DFT results

We ran PBE+D3(BJ) on trigonal ordered Ga₀.₅Al₀.₅BN₂ (space group P3m1) and found that its lattice parameter a is 2.606 Å, its unit-cell edge length c is 13.83 Å, its density ρ is 3.559 g/cc and its average nearest-neighbor distance is 1.752 Å.
When rhombohedral SnZnSe₂ (space group R3m) is calculated with rev-vdW-DF2, the lattice parameter a is 3.992 Å, the density ρ is 5.135 g/cc and the average nearest-neighbor distance is 2.562 Å.
We ran LDA on monoclinic ordered Mg₀.₃₇₅Cd₀.₅Hg₀.₁₂₅Se (space group Pm) (-2% biaxial strain in the (010) plane) and found that its lattice parameter a is 7.139 Å, its unit cell dimension b is 4.330 Å, its unit-cell edge length c is 13.47 Å, its density ρ is 5.404 g/cc, its average nearest-neighbor distance is 2.550 Å and its shortest Se nearest-neighbour distance is 2.524 Å.
We ran rev-vdW-DF2 on tetragonal MgSiF₆ (magnesium hexafluorosilicate) (space group P4/mmm) and found that its lattice parameter a is 3.697 Å, its density ρ is 2.576 g/cc and its average nearest-neighbor distance is 1.752 Å.
We ran GGA-PBE on hexagonal ordered ZrTa₀.₅Nb₀.₅N₂ (space group P6̄m2) and found that its lattice parameter a is 3.068 Å, its unit-cell edge length c is 11.16 Å, its density ρ is 9.357 g/cc, its average nearest-neighbor distance is 2.234 Å, its shortest Nb nearest-neighbour distance is 2.217 Å and its maximum first-shell bond length around niobium is 2.217 Å.
When anatase titanium dioxide (space group I4₁/amd) is calculated with GGA-PBEsol, the lattice parameter a is 3.773 Å, the unit-cell edge length c is 9.552 Å, the density ρ is 3.902 g/cc, the average nearest-neighbor distance is 1.929 Å, the shortest O nearest-neighbour distance is 1.929 Å and the maximum first-shell bond length around oxygen is 1.983 Å. Experiment gives it a = 3.782, c = 9.502 Å (anatase) and a density of 3.84 g/cm³ (anatase).
We ran r²SCAN on SiGe (space group C2/c) (at 0.5 GPa) and found that its lattice parameter a is 7.830 Å, its unit cell dimension b is 7.829 Å, its unit-cell edge length c is 6.777 Å, its density ρ is 3.942 g/cc, its average nearest-neighbor distance is 2.374 Å and its shortest Si nearest-neighbour distance is 2.350 Å.
We ran GGA-PBE on orthorhombic CsO₃Cl (space group Pmn2₁) (+4.5% biaxial strain in the (100) plane) and found that its lattice parameter a is 6.350 Å, its unit cell dimension b is 4.921 Å, its unit-cell edge length c is 7.210 Å, its density ρ is 3.189 g/cc, its average nearest-neighbor distance is 1.857 Å and its shortest Cl nearest-neighbour distance is 1.509 Å. When unstrained CsO3Cl (R3m) is measured, the density is 3.57 g/cm³.
We ran GGA-PBEsol on hexagonal HfFeGe (space group P6̄2m) and found that its lattice parameter a is 6.438 Å, its unit-cell edge length c is 3.685 Å, its density ρ is 11.56 g/cc, its average nearest-neighbor distance is 2.514 Å, its shortest Fe nearest-neighbour distance is 2.401 Å and its maximum first-shell bond length around iron is 2.972 Å. Experiment gives it a = 6.558, c = 3.721 Å (ZrNiAl type, X-ray diffraction).
When Hf2ZrSe6 (space group P-3m1) is calculated with PBE+D3(BJ), the lattice parameter a is 3.725 Å, the unit-cell edge length c is 18.18 Å, the density ρ is 7.010 g/cc, the average nearest-neighbor distance is 2.674 Å, the shortest Se nearest-neighbour distance is 2.671 Å and the maximum first-shell bond length around selenium is 2.680 Å.
When tetragonal FeSb₂ (iron diantimonide) (space group I4/mcm) (+1% uniaxial strain along [001]) is calculated with GGA-PBEsol, the lattice parameter a is 6.270 Å, the unit-cell edge length c is 5.722 Å, the density ρ is 8.839 g/cc, the average nearest-neighbor distance is 2.742 Å, the shortest Sb nearest-neighbour distance is 2.742 Å and the maximum first-shell bond length around antimony is 3.536 Å. As measured, unstrained FeSb2 (seinajokite, marcasite type, Pnnm) has a density of 8.27 g/cm³.
We ran GGA-PBEsol on trigonal MnSnNSb (space group P3m1) and found that its lattice parameter a is 3.505 Å, its unit-cell edge length c is 7.563 Å, its density ρ is 6.385 g/cc and its average nearest-neighbor distance is 2.138 Å.
We ran GGA-PBEsol on rhombohedral B₇N₄P₃ (space group R3m) (+0.75% biaxial strain in the (0001) plane) and found that its lattice parameter a is 2.862 Å, its unit-cell edge length c is 49.26 Å, its density ρ is 3.201 g/cc, its average nearest-neighbor distance is 1.658 Å, its shortest P nearest-neighbour distance is 1.822 Å and its maximum first-shell bond length around phosphorus is 1.965 Å.
When orthorhombic ordered Ga₀.₅Al₀.₅Sb₀.₂₅P₀.₂₅As₀.₅ (space group Aem2) is calculated with r²SCAN, the lattice parameter a is 8.121 Å, the unit cell dimension b is 8.124 Å, the unit-cell edge length c is 11.46 Å, the density ρ is 4.357 g/cc, the average nearest-neighbor distance is 2.447 Å and the shortest Ga nearest-neighbour distance is 2.425 Å.
When B2 RuAl (space group Pm-3m) is calculated with r²SCAN, the lattice parameter a is 2.982 Å, the density ρ is 8.019 g/cc, the average nearest-neighbor distance is 2.582 Å, the shortest Ru nearest-neighbour distance is 2.582 Å and the maximum first-shell bond length around ruthenium is 2.582 Å. In experiments on it, a = 2.992 Å (quoted from Fleischer et al.) and the density is 7.95 g/cm³ (B2).
We ran GGA-PBEsol on orthorhombic CdZnSnO₄ (space group Pmma) (+1.5% uniaxial strain along [001]) and found that its lattice parameter a is 6.132 Å, its unit cell dimension b is 3.253 Å, its unit-cell edge length c is 9.085 Å, its density ρ is 6.607 g/cc, its average nearest-neighbor distance is 2.037 Å and its shortest Sn nearest-neighbour distance is 1.990 Å.